First-principles data

| Formula | Space group | System | Theory | Remark | Result | measured |
|---|---|---|---|---|---|---|
| ilmenite-type MgSnO3 | R-3 | no spin | HSE06 hybrid DFT | - | calculated energy gap 4.59 eV | MgSnO3 (phase not stated): optical gap 3.38 eV (film, direct allowed, spray-deposited from 1:1 Mg:Sn solution, annealed at 500 C, Tauc plot) |
| monoclinic Mo2OS3 | #8 | - | r2SCAN meta-GGA | - | density 4.71 g cm⁻³; energy of cohesion 5.02 eV per atom | - |
| cubic CdSeS | #198 | - | DD-r2SCANH with spin-orbit coupling | - | minimum direct energy gap less the fundamental gap with the dielectric-dependent hybrid DD-r²SCANH 0.24 eV | - |
| tetragonal Mg3Cd2S5 | #119 | - | r2SCAN meta-GGA | - | V/N 23.7 Å³/atom | - |
| triclinic In7Te8Cl5 | #1 | - | r2SCAN+rVV10 | - | V/N 33.5 Å³/atom | - |
| MgZrN2 | R-3m | - | r2SCAN meta-GGA | - | V/N 11.4 Å³/atom | - |
| orthorhombic GaVO4 (gallium vanadate) | #71 | - | r2SCAN meta-GGA | - | enthalpy of formation -2.28 eV per atom | - |
| rhombohedral Na2Sr4Be5Si5 | #160 | - | r2SCAN+rVV10 | - | enthalpy of formation -0.23 eV per atom | - |
| Li2Mo3Te4 | P-1 | - | r2SCAN meta-GGA | - | net magnetization 0.00 Bohr magnetons per atom | - |
| rhombohedral PbTi(BO3)2 | #148 | - | HSEsol | - | enthalpy of formation -2.52 eV per atom | - |
| orthorhombic Ca4Ga6O12(O2) | #36 | (221)-oriented surface | r2SCAN meta-GGA | - | specific surface energy 1.23 J m-2 | - |
| Zn3N2 | Ia-3 | no spin | r2SCAN meta-GGA | - | calculated minimum direct energy gap 0.12 eV | Zn3N2 (cubic, Ia-3): band gap 1.23 eV (film) |
| hexagonal ScTi36Si17N18 | #187 | - | r2SCAN meta-GGA | - | B0 189 GPa | - |
| orthorhombic VWNi2B2 | #31 | (120)-oriented surface, spin polarisation off | r2SCAN meta-GGA | - | specific surface energy 3.01 J m-2 | - |
| In2Se3 | R3m | - | r2SCAN+rVV10 | - | V/N 27.4 Å³/atom | volume 27.25 Å³/atom (diffraction) |
| cubic TbCu2Al | #225 | - | DFT (PBEsol) | 4f moments left out | net magnetization 0.00 Bohr magnetons per atom | - |
| monoclinic RbKCuVSe4 | #13 | - | r2SCAN+rVV10 | - | V/N 26.9 Å³/atom | - |
| orthorhombic LiAl6Sb6Br | #31 | - | r2SCAN+rVV10 | - | enthalpy of formation -0.40 eV per atom | - |
| cubic AgSn3Te4 | #221 | (110)-oriented surface | r2SCAN meta-GGA | - | specific surface energy 0.27 J m-2 | - |
| monoclinic La2PtGe | #11 | - | r2SCAN meta-GGA | - | B0 72 GPa | - |
| monoclinic Rb3(SH)2(SeH) | #11 | - | HSE06 hybrid DFT | - | calculated energy gap 4.00 eV | - |
| hexagonal SrSc3Mg2 | #187 | (0001)-oriented surface | r2SCAN+rVV10 | - | work function Φ 2.71 eV | - |
| hexagonal MoO3 (molybdenum(VI) oxide) | #176 | - | r2SCAN meta-GGA | - | density 3.88 g cm⁻³; decomposition energy (negative if stable) 45 meV per atom; energy of cohesion 5.56 eV per atom | MoO3 (Pnma): density 4.69 g/cm³ (298 K); MoO3 (rhombic, Pnma): cohesive energy 5.5367 eV per atom (0 K) |
| hexagonal La11LuZn11GeSi12 | #187 | - | r2SCAN meta-GGA | - | V/N 22.2 Å³/atom | - |